formula  symmetry  system  theory  remark  result  experimental value
WOCl4 adsorbed on the clean NiAl(110) surface  -  intact molecule, surface coverage 1.08 nm^-2  r2SCAN+rVV10  this method missed its lab check; partly dissociated, with a bond stretched by over 18%  adsorption energy (negative if bound) -2.51 eV  -
fluorine incorporated in place of oxygen in an amorphous oxide of In, Ga and Zn in the atomic ratio 1:3:2  -  on a threefold-coordinated O site with Ga (1.84, 1.85 Å) and Zn (1.99 Å) neighbors in the pristine host  HSE06  a learned potential made the glass; not checked against measurements; one site in one model  reaction energy of filling the O vacancy (negative if favourable) (from ½F2, charge 0 when empty and +1 when filled, Fermi level at the conduction band minimum) -3.63 eV; reaction energy of filling the O vacancy (negative if favourable) (from ½F2, charge +2 when empty and +1 when filled, Fermi level at the conduction band minimum) -4.60 eV  -
cleavage of one H atom from adsorbed CH2CH to form CH2C* and H* on the Sc/Si termination of ScSi(010) (axes chosen so that c < a < b)  -  -  harmonic transition-state theory on r2SCAN+rVV10//rev-vdW-DF2  the same calculation in rev-vdW-DF2 missed its lab check on barriers  log10 of the forward rate constant in s⁻¹ (200 °C) 4.5; log10 of the forward rate constant in s⁻¹ (300 °C) 6.0; log10 of the forward rate constant in s⁻¹ (400 °C) 7.1; log10 of the backward rate constant in s⁻¹ (300 °C, per site at unit coverages) 5.9  -
polar orthorhombic (Pca21) Hf0.5Zr0.5O2  -  (001) film at -2% biaxial strain, one quasi-random Hf16Zr16O64 cell, single domain, axis 1 the long one and 3 along the polarization as counted from fluorite  r2SCAN+rVV10  -  clamped-ion piezoelectric constant e33 0.68 C/m²; internal-strain part of the piezoelectric constant e33 -1.58 C/m²; clamped-ion elastic constant C33 454 GPa  -
diamond cubic Si  Fd-3m  C on Si's site next to Zn on Si's site, charge 0, spin 1, about C3v symmetry, nucleus: Zn with 1 C at 2.08 Å and 3 Si at 2.55 to 2.56 Å, part of the defect, 2.55 Å from the atom with the most spin  HSE06  -  quadrupole coupling eQVzz/h of ⁶⁷Zn -35.2 MHz; field-gradient asymmetry η 0.00; net spin on the atom (in its Voronoi cell) 0.235 electrons; net s spin on the atom (in its PAW sphere) -0.007 electrons; net p spin on the atom (in its PAW sphere) 0.095 electrons; net d spin on the atom (in its PAW sphere) 0.019 electrons  -
gas-phase ion-pair formation e⁻ + GeF4(OMe2) → GeF4⁻ + Me2O⁺ + e⁻  -  -  ωB97M-V//ωB97X-D3(BJ)  not checked against measurements  thermochemical threshold energy at 0 K 8.71 eV  -
clean InP(001) with the (2×4) mixed-dimer reconstruction  -  neutral Si atom on In's site, periodic surface cell, 2.77 nm²  HSE06-D3(BJ)//r2SCAN+rVV10  r2SCAN+rVV10 missed its lab check  segregation energy from the sixth atomic layer to the top atomic layer (negative if favourable) -0.09 eV; segregation energy from the sixth atomic layer to the second atomic layer (a fourfold site next to one cation) (negative if favourable) -0.36 eV; segregation energy from the sixth atomic layer to the second atomic layer (a fourfold site next to two cations) (negative if favourable) -0.31 eV; segregation energy from the sixth atomic layer to the second atomic layer (a threefold site next to one cation) (negative if favourable) -0.14 eV; segregation energy from the sixth atomic layer to the fourth atomic layer (negative if favourable) -0.50 eV  -
surface reaction CH3NC_ads → CH2NC_ads + H_ads on single-crystal Rh(111)  -  -  r2SCAN+rVV10//rev-vdW-DF2  the same calculation in rev-vdW-DF2 missed its lab check; the slab's lower magnetic state isn't used  activation barrier from the adsorbed reactant 0.76 eV  -
aqueous-phase ligand substitution step [Ru(NH3)4(H2O)2]²⁺ + NH3 ⇄ [Ru(NH3)5(H2O)]²⁺ + H2O  -  -  ωB97M-V/C-PCM//B3LYP-D4 with no outer waters  the same calculation in ωB97M-V/SMD missed its lab check  log10 of the binding constant at 25 °C 6.0  -
Si(110) with an overlayer of SiO2  -  O atom (bonded to 2 Si at 1.58 to 1.80 Å with an angle of 132°; 0.0 Å from the defect's centre; 5.8 Å into the amorphous SiO2 from the interface) at an O dangling bond (backed by one Si) (charge -1; 5.8 Å into the amorphous SiO2 from the interface) in a stack  PBEsol ΔSCF on HSE06 geometries  atoms' shifts narrowly missed their lab check; one small model of the interface; atoms move off their sites  core-level O 1s binding-energy shift (relative to the same atom without the defect) -2.63 eV; initial-state part of the O 1s shift (relative to the same atom without the defect) -1.93 eV; final-state (screening) part of the O 1s shift (relative to the same atom without the defect) -0.70 eV  -
the gas-phase dissociative electron attachment e⁻ + TeCl(SMe) → TeCl⁻ + SMe  -  -  PBE0-D3(BJ)//ωB97X-D3(BJ)  not checked against measurements  thermochemical threshold energy at 0 K -0.01 eV  -
amorphous In-Ga-Zn-O (In:Ga:Zn = 5:1:3)  -  Ga atom (bonded to 4 O and 1 H; to 4 O without the defect; 1.70 Å from the defect) at interstitial H (charge -1; as H on metal; nearest metals Zn at 1.7 Å, Ga at 1.7 Å, Zn at 2.8 Å, Zn at 2.9 Å and Ga at 3.1 Å)  LAK on r2SCAN geometries  such values missed their lab check; a learned potential made the glass; usually not the lowest form at this charge; includes a lasting rearrangement of the glass  quadrupole coupling C_Q of ⁷¹Ga -21.8 MHz  -
ligand-exchange pathway from Co(CH2CHCH2)(CO)3 + BH3 to CoH(CO)3 + BH2CH2CHCH2 in the gas phase  -  -  r2SCAN-D4//ωB97X-D3(BJ)  not checked against measurements  transition-state enthalpy at 298 K (relative to the separated reactants, singlet path, step 1 of 2) 52.6 kJ/mol  -
Ru substituting for one Nb atom at a depth of 2.2 Å in Nb(110)  -  -  rev-vdW-DF2  -  height of Ru above the clean surface's top atoms -2.27 Å; displacement of Ru from the lattice site 0.03 Å; distance from Ru to the nearest Nb 2.71 Å; Bader charge of Ru -1.19 e; largest displacement of a host atom 0.10 Å  -
α-cristobalite SiO2(101) with 4.9 single silanols per nm²  -  O atom (in C4H11O2Si; bonded to H and Si; accepting an H bond from O, donating an H bond to O) of the adsorbed product of the step O-Si(nPr)(OMe)2* + H2O → O-Si(nPr)(OH)(OMe)* + MeOH (earlier: Si(nPr)(OMe)3 binds at O-H and loses OMe as MeOH), coverage 0.61 per nm²  HSE06 ΔSCF on r2SCAN+rVV10 geometries  not checked against measurements; the product may have lower forms  core-level O 1s binding-energy shift (relative to O bonded to 2 H in gaseous H2O) -1.59 eV  -
SiH2Cl2(ads) on Si0.5Ge0.5(100)-(2×1)-H, with two H per dimer, one on each atom  -  intact molecule, surface coverage 0.82 nm^-2  HSE06-D3//r2SCAN+rVV10  not checked against measurements; one random arrangement of the alloy  adsorption energy (negative if bound) -0.45 eV  -
O_i in the W(110)/a-HfO2/W(110) stack with 6.2 excess O per nm²  -  1.4 angstrom from the electrode's outer atomic plane at interface no. 2, 8.8×10¹³ per square centimetre  LAK  one site in one model; only its sign was checked against measurements  shift of the electron barrier (positive if the effective work function rises) 0.01 eV  -
W(110) with adsorbed CH3NHCH  -  -  rev-vdW-DF2  this method missed its lab check  formation energy (against CH4(g), NH3(g) and H2(g)) 0.77 eV  -
the gas-phase dissociation CH3CHFCH3 → CH3CHFCH2 + H  -  parent molecule: 2-fluoropropane  PBE0-D3(BJ)//ωB97X-D3(BJ)  not checked against measurements  bond dissociation energy at 0 K 4.22 eV  -
the reaction vtms* → Si(CH3)2(CHCH2)* + CH3* on Cu(111)  -  vtms: vinyltrimethylsilane, SiC5H12  rev-vdW-DF2  -  Si-C distance in the transition state (breaking bond) 2.25 Å; magnitude of the transition state's imaginary frequency (rigid slab) 177 cm-1; net Bader charge on the adsorbate in the transition state -0.15 e; zero-point correction to the forward barrier -0.03 eV  -
4H-SiC(11-20) with all other sites capped by H  -  reaction CH3* → CH3(g) (desorption of a radical) at a surface Si atom, H* on an C next to the site, 1.07 nm² cell  HSE06-D3(BJ)//r2SCAN+rVV10  not checked against measurements  desorption energy 3.86 eV  -
threefold-coordinated Ga with a dangling bond, bonded to two Sb and one O, near the interface of Al2O3 on the Ga-terminated GaSb(001) surface  -  0.2 Å into the GaSb from interface 1, the upper cation-terminated (001) face of GaSb against Al2O3, total charge 0, reaction: Ga• + H2 → Ga-H + H  HSE06  one path at one site in one model; the released atom ends up bonded, not free; the products have a lower arrangement; not checked against measurements  reverse barrier 0.92 eV; reaction energy (final less initial state) 0.42 eV  -
Au2Pb  Fd-3m, #227  -  r²SCAN  -  lattice constant a 8.042 Å  a = 7.914 Å (cubic Laves phase, 300 K, x-ray diffraction)
interface of SiO2 on Si0.5Ge0.5(001) (strained to match Si) with a nearby Si dangling bond whose three back bonds go to Ge, O and Si  -  0.7 Å into the Si0.5Ge0.5 from interface 2, total charge +1, reaction: Si-H → bare Si + H in a nearby bond  HISS  one path at one site in one model; the products have a lower arrangement; the same calculation in HSE06 missed its lab check  reverse barrier 0.32 eV  -